Formula	Space group	Case	Theory	Remark	Result	measured
Y₂Co₂SiGe	Imma, no. 74	-	r2SCAN+rVV10	doubtful: the cells may be in different spin or electronic states, so their differences needn't come from the stated change	YCoSi–YCoGe mixing energy (P4/nmm endmembers as reference) 5.656 meV/atom	-
Si₃GeTe₄I₄	P1, no. 1	-1.5% biaxial strain in the (010) plane	r2SCAN+D3(BJ)	-	distance from iodine to the furthest atom in its first coordination sphere 2.526 Å; lattice strain Δd/d0 of the (010) planes 0.569 %	-
Nb₄SiC₂P	P6̄m2, no. 187	-	DFT-PBEsol	-	lowest zone-center optical phonon frequency (negative if imaginary) 123.3 cm^-1; phonon-limited basal-plane resistivity at 300 K 22.81 micro-ohm cm; e-ph resistivity at 300 K (I ∥ c) 20.60 micro-ohm cm; EPC constant λ 0.427; electron mean free path at 300 K 7.249 nm	-
SnZnSe₂	R3m, no. 160	-	vdW-DF2	-	calculated minimum vertical band gap 0.866 eV	-
Au₂AlBSe₄	I4̄, no. 82	-	DFT (LDA)	doubtful: the gap is so narrow that the bands may be inverted	average electron effective mass 0.05 m₀	-
CuAu-type AgInS₂	-	-	SOGGA	-	formation energy from the elements -0.39 eV per atom	-
Hf₈CuRuRh₂	I4/mmm, no. 139	-	DFT-PBEsol	-	DOS within ~0.4 eV of EF 0.753 states/eV per atom; Voigt–Reuss–Hill shear modulus 67.05 GPa; modulus of elasticity (Hill average) 175.9 GPa; stiffness matrix element C11 249.0 GPa; stiffness matrix element C12 106.2 GPa; stiffness matrix element C13 120.2 GPa	-
Rb₂Na₂TiSe₄	C222, no. 21	-	DFT-r2SCAN	-	atomic volume 34.6 Å3/atom	-
Ca₄Cu₃AuGa₂	Cm, no. 8	-1% biaxial strain in the (001) plane	DFT-r2SCAN	without LO-TO splitting	maximum zone-center phonon frequency (no LO-TO splitting) 218 cm^-1	-
TiNbSe₄	P3̄m1, no. 164	-	HSE06+D3(BJ)	-	DOS within ~0.2 eV of EF 0.378 states/eV per atom; Voigt–Reuss–Hill shear modulus 40.98 GPa; modulus of elasticity (Hill average) 97.81 GPa; stiffness matrix element C11 148.3 GPa; stiffness matrix element C12 33.47 GPa; stiffness matrix element C13 16.97 GPa	-
ZrSHCl	R3m, no. 160	+2.4% uniaxial strain along [1-100], other dimensions held	rVV10	without LO-TO splitting	maximum zone-center phonon frequency (no LO-TO splitting) 1265 cm^-1	-
CuAg₄Sn	C2/m, no. 12	-	DFT-PBEsol	-	lowest zone-center optical phonon frequency (negative if imaginary) 45.74 cm^-1	-
TiCuAl₅	P4/mmm, no. 123	-	SCAN	-	formation energy from the elements -0.26 eV per atom	-
Ge₂SnS₄	C2/m, no. 12	-	DFT-PBEsol	-	formation energy from the elements -0.31 eV per atom	-
Ca2SnO4	Pbam	-3% biaxial strain in the (001) plane	DFT-PBEsol	-	elastic strain energy 19.18 meV/atom; mean in-plane stress (negative in compression) -8.133 GPa	-
RhNiIn2	P4/mmm	-	MACE-MPA-0 (machine-learned potential)	-	atomic volume 16.4 Å3/atom	-
LiInCu₄	F4̄3m, no. 216	-	PET-OMAD-S (machine-learned potential)	-	isotropic aggregate VP 4.401 km/s; shear sound speed (polycrystalline) 2.220 km/s; elastic Debye temperature θD 310.2 K	-
Mg₂Hg₄TeSSe₄	C2/m, no. 12	-	r2SCAN+rVV10	-	formation energy from the elements -0.52 eV per atom	-
MnFePt	Imm2, no. 44	on the lattice of MnFeNi	EV93	doubtful: the run may have ended in a false, metastable or unconverged electronic or spin state	DOS within ~0.2 eV of EF 1.171 states/eV per atom; Fermi-surface average of vF 3.274 10⁵ m/s; spin polarization ratio near the Fermi energy -2.90 %; highest spin magnetic moment among all atomic sites 0.446 μ_B	-
In₂GaAlSe₄	C2, no. 5	+3% biaxial strain in the (001) plane	DFT-r2SCAN	-	distance from gallium to the furthest atom in its first coordination sphere 2.423 Å; lattice strain Δd/d0 of the (001) planes -4.315 %	-
MgIn₂GeN₄	I4̄2m, no. 121	-	DFT-PBEsol	-	average electron effective mass 0.11 m₀	-
layered hexagonal MgMoN₂	-	+4.5% biaxial strain in the (10-10) plane	r2SCAN+D3(BJ)	-	lowest zone-center optical phonon frequency (negative if imaginary) 99.63 cm^-1; ⟨ε∞⟩ 11.36; directionally averaged long-wavelength refractive index 3.370	-
In2P2S2TeSe5	P1	-	SCAN+rVV10	-	average electron effective mass 0.83 m₀	-
Ba3SiO5	P-43m	-	DFT-r2SCAN	-	average electron effective mass 0.43 m₀	-
Ti₄S₅	I4/m, no. 87	-	GFN1-xTB (tight binding)	without LO-TO splitting	maximum zone-center phonon frequency (no LO-TO splitting) 308 cm^-1	-
Te	Pm-3m	at 3 GPa	PET-OMAD-S (machine-learned potential)	-	atomic volume 29.6 Å3/atom	Te (P3121) at ambient pressure: volume 34.00 Å³/atom (diffraction)
AgCuCdSiS₄	I4̄, no. 82	-	AK13	-	calculated minimum vertical band gap 1.969 eV	-
HfZrPd₂	Pmmm, no. 47	on the lattice of HfZrAu2	PBEsol+DMFT	-	largest persistent d-electron local moment in the paramagnet 0.008 μ_B; max. d-shell μ_inst 0.785 μ_B; ratio of the quasiparticle effective mass to the band mass 1.009	-
SrGeCl6	Fm-3m	-	HISS	-	lowest zone-center optical phonon frequency (negative if imaginary) -49.36 cm^-1	-
hcp Ru	P6₃/mmc, no. 194	-2% uniaxial strain along [1-100]	AM05	doubtful	elastic strain energy 9.497 meV/atom	-
Ag2SnSeTe2	Cmc21	-	PET-MAD-S 1.6 (machine-learned potential)	-	compression modulus 42 GPa	-
BiSb3SeTe5	R3m	-	vdW-DF2	-	formation energy from the elements -0.17 eV per atom	-